r²SCAN gives Nd2SnO2 (I4/mmm) a volume of 22.6 Å^3/atom.
r2SCAN+rVV10 predicts that Cs$_2$Rb$_2$OBr$_2$ (I4/mmm) has a volume of 37.6 Å^3/atom.
r2SCAN+rVV10 gives AcSn2Br7 (Pmn21) a volume of 32.8 Å^3/atom.
r2SCAN+rVV10 gives Y3AlC (Pm-3m) a volume of 23.2 Å^3/atom.
Measurements on ZnAs (Pbca) find a volume of 19.49 Å³/atom (300 K, diffraction). r²SCAN predicts that ZnAs (Pbca) has a volume of 19.4 Å^3/atom.
r2SCANh gives ordered Mg$_{0.75}$Zn$_{0.25}$S (Pmn2$_1$) a volume of 21.9 Å^3/atom.
GGA-PBEsol gives Li$_4$CuCl$_5$ (C2/m) a volume of 16.1 Å^3/atom.
r²SCAN predicts that NiPdIn2 (C2/m) has a volume of 17.8 Å^3/atom.
HSE06+D3 gives BiGaO3 (R3c) a volume of 11.7 Å^3/atom.
GGA-PBE gives CaScGeSi (Pmmn) a volume of 21.3 Å^3/atom.
r²SCAN gives Zr2Os3Al (P63/mmc) a volume of 16.7 Å^3/atom.
rev-vdW-DF2 predicts that NbOI2 (C2) has a volume of 27.1 Å^3/atom.
GGA-PBE predicts that Cs$_4$PtI$_2$ (Imma) has a volume of 66.8 Å^3/atom.
r²SCAN predicts that Mn$_6$AgZnC$_2$ (Fm$\bar{3}$m) has a volume of 12.9 Å^3/atom.
r²SCAN predicts that Ta$_3$Co$_2$Ni$_4$Ga$_3$ (I4/mmm) (spin-restricted) has a volume of 12.9 Å^3/atom.
GGA-PBE predicts that WNiP$_2$ (P6$_3$/mmc) has a volume of 13.7 Å^3/atom.
r2SCAN+rVV10 predicts that Cs$_2$CuInCl$_6$ (P4/mmm) has a volume of 26.4 Å^3/atom.
r2SCAN+rVV10 predicts that BaHgGeTe$_4$ (I$\bar{4}$) has a volume of 36.0 Å^3/atom.
r2SCAN+rVV10 predicts that NiThTe (Pnma) has a volume of 22.9 Å^3/atom.
r²SCAN predicts that LiWIr$_2$ (Fm$\bar{3}$m) has a volume of 13.9 Å^3/atom.
r²SCAN predicts that CoTiF$_6$ (R$\bar{3}$) has a volume of 13.0 Å^3/atom.
GGA-PBE gives HgAuI$_3$ (I4$_1$22) a volume of 155.3 Å^3/atom.
r²SCAN predicts that MnNi$_6$Al (P4/mmm) has a volume of 11.1 Å^3/atom.
r²SCAN predicts that Cs4IrO4 (C2/m) has a volume of 24.8 Å^3/atom.